Simulation summary

With DFT (PBEsol), we obtain for B2 Ga1 P3 (space group P3m1) an elastic stiffness constant C44 of 77.66 GPa, a νH of 0.220, a Vickers hardness HV from an empirical formula of 12.79 GPa, a vL (polycrystal) of 8.090 km/s, an isotropic aggregate VS of 4.844 km/s and a Debye temperature from elastic constants of 660.0 K.
Calculations on F5 Fr1 Sr2 (space group I4/mmm) with PET-MAD-S 1.6 (machine-learned potential) (remark: without LO-TO splitting) yield an ω_max(Γ) of 347 1/cm.
Calculations on PdAg (space group Pmma) with LDA (VWN) yield a calculated bandgap of 0.0 eV.
With DFT (PBEsol), we obtain for Ca2 Ge1 O4 (space group Pbam) (in the Ca2SnO4 lattice) a lowest optical-branch frequency at the BZ center (negative for an imaginary mode) of -141.5 1/cm, an average high-frequency dielectric constant of 4.119 and a zero-frequency electronic refractive index (directional average) of 2.030.
With rev-vdW-DF2, we obtain for Ge4 Se1 Sn2 Te5 (space group P3m1) an average electron effective mass of 0.27 mₑ.
With HSE06 hybrid DFT, we obtain for Sr3InPO3 (space group P63/mmc) a calculated lowest direct bandgap of 0.833 eV.
With PET-OMAD-S (machine-learned potential), we obtain for B1 Ga2 In2 N1 P4 (space group Cm) an average volume per atom of 18 Å^3/atom.
With HSE06 hybrid DFT, we obtain for Pt3In (space group Cmmm) an average volume per atom of 16 Å^3/atom. In the lab, Pt3In (Pm-3m) shows a volume of 15.86 Å³/atom (diffraction).
With HISS, we obtain for Al1 N4 Y3 (space group R3m) (in the In3AlN4 lattice) a calculated lowest direct bandgap of 4.064 eV.
With MS-PBEl, we obtain for V2NAs (space group P63/mmc) a ΔHf of -0.7 eV per atom.
With DFT (PBEsol), we obtain for Hf2 Pd1 Pt3 (space group P4mm) (in the Hf2PdAu3 lattice) a calculated bandgap of 0.0 eV.
Calculations on Ag1 Ni5 (space group P4/mmm) with PBEsol+DMFT yield a highest long-lived on-site d-electron moment in the paramagnetic (PM) phase of 0.382 Bohr magnetons, a max. d-shell μ_inst of 1.042 Bohr magnetons and a quasiparticle mass renormalization of 2.461.